According to hybrid DFT (HSE06), Cs₂ReSe₄ (space group Pnma) has a calculated energy gap of 0.0 eV. At the hybrid DFT (HSE06) level, Cs₂Au₄SbP (space group I4̄m2) shows a calculated energy gap of 1.7 eV. According to r2SCAN+rVV10, AlO(OH) (space group R3m) (no spin) has a calculated energy gap of 6.7 eV. At the HSE06 with spin-orbit coupling level, AgBiSe₂ (space group P3̄m1) shows a calculated energy gap of 0.5 eV. At the DFT (r2SCAN) level, Ga₂Ge₂Se (space group I4₁/amd) shows a calculated energy gap of 0.0 eV. According to optB86b-vdW, SbCl₅·H₂O (space group P1) has a calculated energy gap of 2.4 eV. According to r2SCAN0, Li₂BeF₄ (space group Pbam) has a calculated energy gap of 12.7 eV. According to r2SCAN+U, RbYV₂O₆ (space group P4/mmm) has a calculated energy gap of 1.2 eV. At the DFT-PBE level, K₂PdAs₂ (space group Cmcm) shows a calculated energy gap of 0.0 eV. At the hybrid DFT (HSE06) level, TlBr (space group R3̄) shows a calculated energy gap of 2.9 eV. When TlBr (Pm-3m) is measured, the band gap is 2.68 eV. According to r2SCAN+rVV10, NiSc7I12 (space group R-3) has a calculated energy gap of 0.3 eV. According to vdW-DF3-opt2, BiGaO3 (space group Cm) has a calculated energy gap of 2.1 eV. At the r2SCAN+rVV10 level, IrSbSe₂S (space group Pnma) shows a calculated energy gap of 0.8 eV. According to hybrid DFT (HSE06), BaB₂O₂F₄ (space group C2) has a calculated energy gap of 8.4 eV. According to G0W0 from HSE06 with spin-orbit coupling, Rb₂I₃Br₃ (space group Pmn2₁) (start: HSE06) has a calculated energy gap of 4.0 eV. At the hybrid DFT (HSE06) level, PdCrO4 (space group Cmcm) shows a calculated energy gap of 1.8 eV.